{"compound": "YVO4", "space_group": "I41/amd", "method": "r²SCAN+rVV10", "self-trapping energy for holes [eV]": 0.34, "self-trapped hole level depth [eV]": 0.95}
{"compound": "tetragonal Tl2CdSe2", "space_group": "P-4m2", "method": "r²SCAN+rVV10", "ΔEf [eV/atom]": -0.50}
{"compound": "monoclinic Cs2CuHSe2", "space_group": "C2/m", "method": "r²SCAN+rVV10", "net magnetization [μB/atom]": 0.00}
{"compound": "surface of HO–Si–CH2–Si–PH2 dimer units", "method": "Quantum ESPRESSO (PBE, equivalent core)", "ΔEB(Si 2p) of the left atom [eV]": 0.92, "shift in 2p binding energy of the Si atom on the right [eV]": 0.56}
{"compound": "trigonal HgCd2F6", "space_group": "P-3m1", "method": "r²SCAN+rVV10, averaged at 300 K", "⟨mh*⟩ [m0]": 4.26}
{"compound": "Rh(111) at 135 °C and 100 Pa", "method": "Our DFT code (PBE)", "remark": "counted from water less hydrogen", "energy of O* [eV]": 0.68}
{"compound": "rhombohedral Ti2Mo5S13", "space_group": "R3", "method": "LDA", "calculated density [g/cm³]": 4.97}
{"compound": "CrB-type niobium monoboride(001)", "method": "PBE", "γ_surf [J/m2]": 3.21}
{"compound": "InOF", "space_group": "R-3m", "experimental value": "InOF (Fddd): volume = 12.48 Å³/atom (diffraction)", "method": "r²SCAN+rVV10", "average volume per atom [Å3/atom]": 11.7}
{"compound": "monoclinic HfSeS", "space_group": "P21/m", "method": "r²SCAN+rVV10", "average volume per atom [Å3/atom]": 24.0}
{"compound": "AcNiSi2", "space_group": "Cmcm", "system": "(110) surface", "method": "RPBE", "DFT-RPBE adsorption energy E_ads of C [eV]": 2.23}
{"compound": "tetragonal ZnInAlSe4", "space_group": "I-4", "method": "HSE06", "theoretical smallest direct gap [eV]": 2.46}
{"compound": "monoclinic Al4Hf3S12", "space_group": "C2/m", "method": "r²SCAN+rVV10", "ΔEf [eV/atom]": -1.34}
{"compound": "triclinic MgWO3", "space_group": "P-1", "method": "r²SCAN", "bulk modulus K [GPa]": 185}
{"compound": "MoC/HfO2/SiO2 structure (t_HfO2 = 2.8 nm, t_SiO2 = 0.7 nm) whose cap, oxygen, contact and second planes respectively contain 1 Al, 3 vacant site(s), 4 vacant site(s) and 3 N", "method": "drift-diffusion with the PBEsol/HSE06 barrier", "transistor threshold voltage VTH [V]": 0.480, "channel charge density [10¹²/cm²]": 2.56}
{"compound": "Cu3Pt/Ir(111) at 25 °C and 1000 Pa", "method": "VASP (RPBE)", "remark": "counted from water less hydrogen", "energy of O* [eV]": 0.94}
{"compound": "trigonal Sc4O4SeS", "space_group": "P-3m1", "method": "r²SCAN with spin-orbit coupling", "r2SCAN spin splitting at the valence band maximum [meV]": 0.000, "αR (VBM, r2SCAN) [eV Å]": 0.00, "r²SCAN spin-splitting energy ΔE at the CBM [meV]": 0.000, "r²SCAN conduction-band-edge Rashba constant [eV Å]": 0.00, "valley splitting at the valence band maximum (r2SCAN) [meV]": 0.000}
{"compound": "Si: silicon with 1 Au, 2 C and 2 H added, and 2 Si removed, structure 0abe3f", "method": "Our DFT code (PBEsol)", "energy referenced to the starting point [eV]": -3.30}
{"compound": "rhombohedral SrZrN2(10-14)", "space_group": "R-3m", "method": "r²SCAN+rVV10", "ionization potential (IP) [eV]": 3.05}
{"compound": "triclinic scandium thiophosphate(001)", "space_group": "P-1", "method": "r²SCAN+rVV10", "ionization potential (IP) [eV]": 6.72}
{"compound": "tetragonal LiTl2InCl6", "space_group": "I4/m", "method": "r²SCAN+rVV10, with polar phonons by Feynman's polaron", "electron large-polaron effective mass [m0]": 2.582}
{"compound": "B19 WIr", "space_group": "Pmma", "system": "(100) surface", "method": "r²SCAN", "γ_surf [J/m2]": 2.84}
{"compound": "GaAs:Be (N_Be = 10^19.12 cm⁻³, T_growth = 900 °C, anion share = 0.38)", "method": "VASP (PBEsol with hybrid band edges)", "log₁₀(p/cm⁻³)": 19.12, "log₁₀ of the concentration of compensating charges in cm⁻³": 15.25, "log₁₀ solid solubility (cm⁻³)": 20.02, "solute supersaturation Δμ [eV]": -0.419}
{"compound": "cubic AcAuTl(100)", "space_group": "F-43m", "method": "r²SCAN", "γ_surf [J/m2]": 0.76}